Computed values

[PBEsol] BaLaAgS3 in P21/m, (010) surface, 6.4 Å film: EA = 2.9 eV
[PET-OMAD-S (machine-learned potential)] ordered Mg₀.₅Zn₀.₅Pb₂Sn₂Te₅ in Pm, no. 6 (remark: doubtful: the cell and its end members may not have kept one structure): excess enthalpy over a mechanical mixture of R3m MgPb₂Sn₂Te₅ and R3m ZnPb₂Sn₂Te₅ = 12.25 meV/atom
[HSE03] ordered PtS₀.₇₅Te₁.₂₅ in P3m1, no. 156: density of electronic states g(E) within roughly 0.4 eV on either side of the Fermi level = 0.280 states/eV per atom
[r2SCAN] GeSi3 in Pm, neutral Si vacancy (site 10 of 12), 32-atom cell, Ge-rich (remark: doubtful: it includes the strain energy of another functional's geometry): formation enthalpy = 2.9 eV
[HSE06] Sc6Zr2Ag in P-62m, (10-10) surface, 7.3 Å film (remark: doubtful: it includes the strain energy of another functional's geometry): surface energy γ = 1.5 J/m^2
[PBEsol] AuAsTe, (010) film, about 8 Å thick (on the ordered crystal's own axes): density of electronic states g(E) within roughly 0.2 eV on either side of the Fermi level = 0.353 states/eV per atom
[r2SCAN] monoclinic zinc diarsenide, Sb_Zn (site 2 of 2), sublattice concentration 1/8: length of lattice vector a = 9.519 Å, unit cell dimension b = 7.752 Å, unit cell dimension c = 8.117 Å, mean dopant–neighbour distance over the 4 closest atoms = 2.783 Å, change in cell volume per atom = 3.387 %
[HSE12s] CaF2 in Pnma, neutral F vacancy (4-fold site), 24-atom cell: calculated max. energy gap near EF = 7.196 eV, calculated HOMO-LUMO energy gap ΔEHL = 1.553 eV, cell spin magnetic moment = 1 Bohr magnetons, max. atomic spin moment ms = 0.049 Bohr magnetons [expt.: undoped CaF2 (Fm-3m): band gap = 11.8 eV]
[HSE06+D3(BJ)] CuRuBr6 in C2/m, sheet, 2 layers (remark: doubtful: this k-mesh is coarse for a metal): EA = 5.8 eV
[r2SCAN] Mg₂BN₂Br(010) in C2/c, no. 15, 9.9 Å thick film: surface energy γ = 0.9 J/m^2
[SOGGA] Co₃Cu₃S₈ in R3̄m, no. 166, Cu_Co×, 28-site supercell, all Δμ = 0 relative to the elemental phases (remark: doubtful: it includes the strain energy of another functional's geometry): formation enthalpy = 1.5 eV
[HSE06] chalcopyrite BeGeAs₂(110), 3.8 Å thick film: ionization potential = 5.8 eV
[r2SCAN] ordered In₀.₅Al₀.₅P in Pmm2, no. 25, V_P× (site 5 of 6), 24-site supercell, all Δμ = 0 relative to the elemental phases: formation enthalpy = 3.5 eV
[r2SCAN] CaY₃Bi₄ in P2/c, no. 13: volume = 32 Å³ per atom
[r2SCAN-L] Co₃Pd₂Ni₅ in Cm, no. 8, V_Pd× (next to 2 Co, 6 Ni and 5 Pd), 30-site supercell, all Δμ = 0 relative to the elemental phases (remark: doubtful: it includes the strain energy of another functional's geometry): formation enthalpy = 1.3 eV
[r2SCAN] V₂MnRu₃(110) in P4/mmm, no. 123, 8.5 Å thick film (remark: not the ground state; doubtful): net magnetization = 0.6 Bohr magnetons per atom
[r2SCAN] Au₄InSn₂Sb in Pmm2, no. 25: E_f = -0.1 eV atom⁻¹
[PBEsol] LaRuIrB₂ in I4̄m2, no. 119: lowest Γ-point phonon frequency excluding acoustic modes (imaginary reported as negative) = 91.63 1/cm
[r2SCAN] ordered K₀.₅Rb₁.₅CdCl₂Br₂ in Amm2, no. 38: excess enthalpy over a mechanical mixture of I4/mmm Rb₂CdCl₂Br₂ and I4/mmm K₂CdCl₂Br₂ = 0.771 meV/atom
[r2SCAN] Pt₂Al₃ in P3̄m1, no. 164: length of lattice vector a = 4.207 Å, unit cell dimension c = 5.194 Å [expt.: a = 4.207, c = 5.173 Å (Ni2Al3 type, powder XRD with LaB6 standard)]
[PBEsol] stannite Cu2CdGeSe4 in I-42m: calculated max. energy gap near EF = 0.210 eV, calculated HOMO-LUMO energy gap ΔEHL = 0.021 eV [expt.: band gap = 1.2 eV (tetragonal stannite, single crystal, 300 K, optical absorption)]
[evGW0@r2SCAN] wurtzstannite copper zinc silicon selenide: calculated max. energy gap near EF = 1.244 eV, calculated HOMO-LUMO energy gap ΔEHL = 1.244 eV [expt.: band gap = 2.2 eV (orthorhombic, wurtzite-derived)]
[r2SCAN+D3(BJ)-ATM] ScIn₃S₆ in P2₁/m, no. 11: volume = 21 Å³ per atom
[PBE0-1/3] HfPt₄S₄Se₆ in C2/m, no. 12, V_Se× (site 3 of 3), 30-atom simulation cell: calculated max. energy gap near EF = 1.180 eV, calculated HOMO-LUMO energy gap ΔEHL = 1.180 eV